Task: estimate the r²SCAN result for GaAl12 in P-1.
Answer: mean atomic volume 16.0 Å^3/atom

Q: What does r²SCAN give for Ba5(AsO4)3F in P63/m?
A: The mean atomic volume is 17.7 Å^3/atom.

Task: estimate the r²SCAN result for Hf8Pd9Sn7 in F-43m, no. 216.
Answer: mean atomic volume 20.9 Å^3/atom

Q: What does r²SCAN give for K2BiPaO6 in P4/mmm, no. 123?
A: The mean atomic volume is 15.6 Å^3/atom.

Q: What does r²SCAN give for MgSnF6 in R-3, no. 148?
A: The mean atomic volume is 13.4 Å^3/atom.

Q: What does r²SCAN give for RePt2 in P63/mmc, no. 194?
A: The mean atomic volume is 15.0 Å^3/atom.

Task: estimate the r²SCAN result for NdSmAl2O6 in R32, no. 155.
Answer: mean atomic volume 10.5 Å^3/atom

Task: estimate the r2SCAN+rVV10 result for Hf2O3S in P4/nmm, no. 129.
Answer: mean atomic volume 12.1 Å^3/atom

Q: What does r2SCAN+rVV10 give for Sr(HS2)(SH) in P21, no. 4?
A: The mean atomic volume is 18.2 Å^3/atom.

Q: What does r²SCAN give for MnPd5Cd2 in C2/m?
A: The mean atomic volume is 15.9 Å^3/atom.

Task: estimate the r²SCAN result for Hf8Pt8In4Sb4H in P2, no. 3 (spin-restricted).
Answer: mean atomic volume 20.6 Å^3/atom

Q: What does r²SCAN give for TaPt7 in P-6m2?
A: The mean atomic volume is 15.5 Å^3/atom.

Q: What does r2SCAN+rVV10 give for Mg3Zn11O14 in R3?
A: The mean atomic volume is 9.6 Å^3/atom.

Q: What does r2SCAN+U+rVV10 give for NaNi2CoO4 in P21/m, no. 11?
A: The mean atomic volume is 9.1 Å^3/atom.

Q: What does r²SCAN give for Ti4AgGa7Al4 in P-42m, no. 111?
A: The mean atomic volume is 15.7 Å^3/atom.

Task: estimate the r²SCAN result for Mn2Co2Ni2SnGe in R-3m, no. 166.
Answer: mean atomic volume 12.7 Å^3/atom

Task: estimate the HSE06+D3 result for Mo17ReS36 in P-6m2, no. 187.
Answer: mean atomic volume 16.6 Å^3/atom

Task: estimate the r2SCAN+D4 result for Ta2CN2H2 in R-3m, no. 166.
Answer: mean atomic volume 9.5 Å^3/atom

Q: What does r²SCAN give for RuAlSi2P5 in P1?
A: The mean atomic volume is 17.0 Å^3/atom.

Q: What does r²SCAN give for TlGa15As16 in I-43m, no. 217?
A: The mean atomic volume is 23.2 Å^3/atom.

Q: What does r²SCAN give for CsAg2PSe3S in Ama2, no. 40?
A: The mean atomic volume is 30.7 Å^3/atom.

Q: What does r²SCAN give for Cs5K3BaTi2O9 in P-1?
A: The mean atomic volume is 22.9 Å^3/atom.

Q: What does r²SCAN give for LiScSe2 in R-3m, no. 166?
A: The mean atomic volume is 20.6 Å^3/atom.

Q: What does r²SCAN give for TlTa2S4 in P21/m?
A: The mean atomic volume is 23.0 Å^3/atom.

Task: estimate the r²SCAN result for Hf2RuBi2 in I4/mmm, no. 139.
Answer: mean atomic volume 24.5 Å^3/atom

Q: What does r2SCAN+rVV10 give for Zn2BeTe3 in Cmc21, no. 36?
A: The mean atomic volume is 26.1 Å^3/atom.

Q: What does r²SCAN give for Sc2VN3 in I4/mmm?
A: The mean atomic volume is 10.6 Å^3/atom.

Q: What does r²SCAN give for Rh2TiGe in I4/mmm, no. 139?
A: The mean atomic volume is 14.1 Å^3/atom.

Task: estimate the r2SCAN+rVV10 result for NaNb6Ge6Sb6 in Amm2, no. 38.
Answer: mean atomic volume 20.0 Å^3/atom

Task: estimate the r²SCAN result for NaY12Zr2MoO24 in R-3, no. 148.
Answer: mean atomic volume 14.5 Å^3/atom

Task: estimate the r2SCAN+rVV10 result for PoO(TeO3) in C2/c.
Answer: mean atomic volume 15.8 Å^3/atom

Q: What does r²SCAN give for NaSiBO4 in Cc, no. 9?
A: The mean atomic volume is 10.4 Å^3/atom.
When NaSiBO4 (P63) is measured, the volume is 10.25 Å³/atom (diffraction).